Computed values

formula  space group  system  observed  functional  remark  result
Fe$_7$O$_8$  #2  -  -  r2SCAN+U, by a search for non-collinear orders  -  net moment with spins free to turn 0.00 μB per formula unit
Ni3Pd4Zn  P4/mmm  double counting: fixed, kelvin: 600  -  PBEsol+DMFT at 600 K with a fixed double counting  -  magnetic ions' share of the states at the poorer edge of the gap by DMFT, taken as 0 if there is no gap or a wide band sets it 0.00 %
Cd4AsPI2  I-42m  -  -  r2SCAN+rVV10, harmonic  -  lowest optical phonon at Γ (negative if imaginary) by r2SCAN 36 cm⁻¹; highest phonon at Γ without the LO shift by r2SCAN 336 cm⁻¹; lowest phonon among the waves that double the cell (negative if imaginary) by r2SCAN 19 cm⁻¹; most imaginary phonon (negative, or 0 if there is none) by r2SCAN 0 cm⁻¹; top of the phonon spectrum by r2SCAN 346 cm⁻¹; mean phonon frequency by r2SCAN 119 cm⁻¹
Fe6Al5Ge  P2/m  -  -  r2SCAN  -  volume 13 Å³ per atom
Ba$_3$MoO$_7$Tc  #63  -  -  r2SCAN  the magnetic order is undecided  net moment 0.1 μB per atom
IrSnZr$_2$  #14  treated as non-magnetic  -  r2SCAN  -  density 9.73 g/cm³; cohesive energy 6.22 eV/atom; states at Fermi level 0.524 per eV per atom
Ge$_2$N$_2$O  #58  -  Ge2N2O (Cmc21): volume 13.68 Å³/atom (diffraction)  r2SCAN  -  volume 14 Å³ per atom
FeK$_3$Mo$_2$O$_9$  #63  -  -  r2SCAN  -  energy of formation -2.1 eV per atom